Simulation summary

zinc-blende magnesium selenide [F4̄3m, no. 216] / HSE06@PBE / calculated lowest direct bandgap 3.556 eV; vs observed: band gap = 4.0 eV (zincblende)
S₄Se₂Sn₃ [Cm, no. 8] / PBE+D3(BJ) / average spacing between neighboring layers 5.884 Å
ordered Hf₀.₂₅Ti₀.₇₅N [P4/mmm, no. 123], neutral point defect Va(Hf), 32 atoms per supercell / GGA-PBEsol / N(E) within ~0.4 eV of EF 0.363 states/eV per atom
cubic boron nitride (110) surface, 11.5 Å slab / HSE06@PBE / calculated lowest direct bandgap 4.512 eV; vs observed: BN (hexagonal layered, P63/mmc): smallest direct gap = 6.36 eV (film, 300 K, photocurrent excitation spectroscopy)
stannic oxide [P4₂/nmc, no. 137] / GGA-PBEsol / calculated bandgap 0.70 eV; vs observed: SnO2 (phase not stated): band gap = 3.5 eV (before swift heavy ion irradiation)
InGa2N3 [P63mc], Fe substituting for Ga (site 1 of 2), 1 in 12 / revPBE / calculated widest gap in the density of states around EF 0.465 eV / calculated energy gap between occupied and unoccupied states 0.465 eV
NbS₄Sb [P6̄m2, no. 187], point defect Br(S) (next to 3 Sb), 1 of 16 replaced / PBE+D3(BJ) / lattice parameter a 3.430 Å / lattice constant c 12.31 Å / ⟨dNN⟩ (dopant site, 3-fold coordination) 2.946 Å / ΔV_atom/V_atom 3.732 %
alpha-quartz silicon dioxide (101̄0) surface, 7.1 Å slab / PBE+D3(BJ) (remark: doubtful: it includes the strain energy of another functional's geometry) / surface energy 2.63 J m-2; vs observed: surface energy = 1.03 J/m² (quartz, single crystal, (10-10) face, fracture surface energy, may include dissipation, double cantilever beam cleavage)
LaSbTe (100) surface [P4/nmm, no. 129], 6.6 Å slab / GGA-PBEsol / work function φ 4.37 eV
ordered Sc₀.₅Al₀.₅N (112̄0) surface [P3m1, no. 156], 10.0 Å slab / DFT-LDA (remark: doubtful: it includes the strain energy of another functional's geometry) / surface energy 1.65 J m-2
In5GaSe6, sheet / SCAN / calculated bandgap 2.02 eV
ordered Zr₀.₅Ti₀.₅N [R3̄m, no. 166], point defect Mo(Ti), 1 of 7 replaced / GGA-PBEsol / ΔE_sub 2.79 eV
manganese disulfide [P1̄, no. 2], freestanding sheet, N = 2 layers / r2SCAN+rVV10 (remark: doubtful) / E_vac − E_CBM 5.34 eV
AlGa₂InO₆ [Cm, no. 8] / GGA-PBEsol / crystal density 5.657 g/cc / average nearest-neighbor distance ⟨dNN⟩ 1.880 Å / lattice parameter a 12.42 Å / cell parameter along the b axis 3.096 Å / lattice constant c 5.918 Å / β (conventional cell) 103.3 °
Cu2Sb-type manganese aluminum germanide [P4/nmm, no. 129], point defect Co(Mn), with 12.5% cobalt / DFT-LDA / N(E) within ~0.4 eV of EF 0.590 states/eV per atom / electron spin polarization in an energy window around EF -35.99 % / total spin moment per cell 10.72 μ_B / maximum atom-resolved spin moment 1.760 μ_B
high-temperature tetragonal niobium oxide phosphate (100) surface, 16.1 Å slab / PBE0@PBE / calculated bandgap 5.20 eV